## monoclinic Bi3Se2Te2 [C2/m], (101) face
r2SCAN+rVV10 results
surface energy σ: 0.35 J/m2

## tetragonal calcium copper arsenide CaCu4As3 [P4/mmm], (102) face
r2SCAN meta-GGA results
electron work function: 4.48 eV

## La4As2I3 [P-3m1]
r2SCAN+rVV10 results
heat of formation: -1.74 eV atom⁻¹

## monoclinic potassium titanium oxide K2Ti4O9 [C2/m]
HSE06 hybrid DFT results
theoretical lowest direct bandgap: 4.89 eV
expt.: band gap 3.54 eV (optical absorption edge)